At the SCAN level, CaBi₂SnO₆ [R3̄, no. 148] (+1.5% biaxial strain in the (0001) plane) (remark: doubtful) shows a hole conductivity effective mass (directional harmonic mean) of 3.760 m₀.
According to vdW-DF-cx, CaBGeN [P4/nmm] (remark: doubtful: it includes the strain energy of another functional's geometry) has a ΔEf of -0.59 eV/atom.
At the DFT-PBE level, MnNi₆Al [P4/mmm, no. 123] shows a D_calc of 7.956 g/cc, an average distance from each atom to its closest neighbor of 2.517 angstrom, a unit cell dimension a of 3.574 angstrom, a lattice constant c of 7.094 angstrom and an average of the 12 shortest interatomic distances from the Mn site of 2.520 angstrom.
At the DFT-PBEsol level, MoAs [P6₃/mmc, no. 194] shows a D_calc of 8.955 g/cc, an average distance from each atom to its closest neighbor of 2.540 angstrom, a unit cell dimension a of 3.302 angstrom, a lattice constant c of 6.713 angstrom and an average of the 8 shortest interatomic distances from the Mo site of 2.730 angstrom.
According to PBE+D4, MgZn4S5 [R3m] (remark: doubtful: it includes the strain energy of another functional's geometry) has a ΔEf of -1.04 eV/atom.
At the GFN1-xTB (tight binding) level, GeSi₂ [P3m1, no. 156] (-1.6% biaxial strain in the (11-20) plane) shows a volume of 22.3 A^3/atom.
According to DFT-PBE, CaAl2Si2-type BaCd₂As₂ [P3̄m1, no. 164] has a volume of 28.5 A^3/atom.
At the DFT-PBEsol level, Na₂GeO₃ [Cmc2₁, no. 36] shows a ΔEf of -1.82 eV/atom.
According to optB88-vdW, ReSeTe [P-6m2] has a softest optical mode frequency at q = 0 (negative if unstable) of 20.21 cm^-1.
At the r2SCANh level, Si [C2/m] (+1.6% biaxial strain in the (001) plane, other dimensions held) (remark: doubtful: the step to a band edge, which was taken from another method's bands, may not hold here) shows a calculated band gap of 0.79 eV. In the lab, unstrained Si (phase not stated) shows a band gap of 1.12 eV (indirect, intrinsic).
At the DFT (LDA) level, TaWMo [Fmm2, no. 42] (+1.6% biaxial strain in the (001) plane, other dimensions held) shows a DOS near EF (about ±0.2 eV) of 0.484 states/eV per atom, an average band velocity magnitude at EF of 7.679 10⁵ m/s, a total energy per atom referenced to zero strain of 14.95 meV/atom and an average in-plane stress (σxx + σyy)/2 (tensile > 0) of 9.200 GPa.
According to PET-OMat-S (machine-learned potential), Pb2SSe [R-3m] has a ΔEf of -0.56 eV/atom.
At the CHGNet 0.3.0 (machine-learned potential) level, rhombohedral perovskite KNbO₃ (+2% uniaxial strain along [11-20]) shows a volume of 13.8 A^3/atom. When unstrained KNbO3 (P4mm) is measured, the volume is 12.98 Å³/atom (diffraction).
According to SevenNet-l3i5 (machine-learned potential), CaAl₂HfO₆ [R32, no. 155] has a ΔEf of -3.06 eV/atom.
At the rev-vdW-DF2 level, MnI₂ [P3̄m1, no. 164] (at 8 GPa) (remark: not the ground state) shows a relative volume variation of -18.95 %.
According to DFT-PBEsol, SnGeSSe [P3m1, no. 156] (remark: without LO-TO splitting) has a maximum zone-center phonon frequency (no LO-TO splitting) of 259 cm^-1.
At the DFT-PBE level, WN [I4/mmm, no. 139] (-1.2% biaxial strain in the (001) plane) shows a DOS near EF (about ±0.2 eV) of 0.351 states/eV per atom and an average in-plane stress (σxx + σyy)/2 (tensile > 0) of -8.736 GPa.
According to DFT-PBEsol, PbSi6C [P1] has a volume of 18.6 A^3/atom.
According to DFT-PBEsol, GaScO₃ [R32, no. 155] (remark: without LO-TO splitting) has a maximum zone-center phonon frequency (no LO-TO splitting) of 645 cm^-1.
According to vdW-DF-C09, CoPtAgAl [P4mm, no. 99] has a calculated band gap of 0.00 eV.
At the PBE+D3(BJ) level, Sb₄S₃Te₃ [R3m, no. 160] shows a ΔEf of -0.24 eV/atom.
At the MACE-MPA-0 (machine-learned potential) level, ZrTa₃Si₄ [Cmc2₁, no. 36] shows a modulus of rigidity (Hill average) of 95.51 GPa, a Young's modulus (Voigt–Reuss–Hill average) of 243.3 GPa, a VRH Poisson's ratio of 0.274, an aggregate compressional wave velocity VP of 5.575 km/s, a speed of sound (shear waves, polycrystal) of 3.113 km/s and a θD from elastic constants of 411.9 K.
According to BLYP, LiAgB₂Si₂ [P3̄m1, no. 164] has a volume of 14.7 A^3/atom.
According to DFT (LDA), TaWMoP3 [P3m1] (+1.5% uniaxial strain along [0001]) has a volume of 14.4 A^3/atom.
At the DFT-PBE level, BaAg₂Se₂ [I4/mmm, no. 139] shows a calculated band gap of 0.62 eV.
According to DFT-PBEsol, AlNbO₄ [P2/c, no. 13] has a D_calc of 5.082 g/cc, an average distance from each atom to its closest neighbor of 1.893 angstrom, a unit cell dimension a of 4.539 angstrom, a unit-cell edge length b of 5.443 angstrom, a lattice constant c of 4.866 angstrom and a β angle of the conventional unit cell of 91.79 °.
According to PBE+D2, FeRu [P4/mmm, no. 123] (-0.5% uniaxial strain along [100]) (remark: doubtful) has a calculated band gap of 0.00 eV.
According to GW (G0W0 from PBEsol), anatase HfO₂ has a calculated band gap of 6.39 eV. Experimentally, HfO2 (phase not stated) has a band gap of 6.0 eV (gate oxide).
At the PET-OMat-S (machine-learned potential) level, TaCrN₂ [P6̄, no. 174] shows a volume of 10.3 A^3/atom.
According to DFT (r2SCAN), GeBiSbTe₄ [C2/m, no. 12] (+1% biaxial strain in the (010) plane) has a largest Ge–ligand distance in the first coordination shell of 2.997 angstrom and an ε⊥ (normal to the (010) plane) of -0.866 %.
At the MACE-MPA-0 (machine-learned potential) level, Li₂TaNbO₆ [R3̄, no. 148] (+1.2% biaxial strain in the (0001) plane) shows a total energy per atom referenced to zero strain of 2.420 meV/atom and an average in-plane stress (σxx + σyy)/2 (tensile > 0) of 2.881 GPa.
According to LDA (VWN), YIn3 [Pm-3m] (on the lattice of YTl3) (remark: doubtful) has an average band velocity magnitude at EF of 7.043 10⁵ m/s.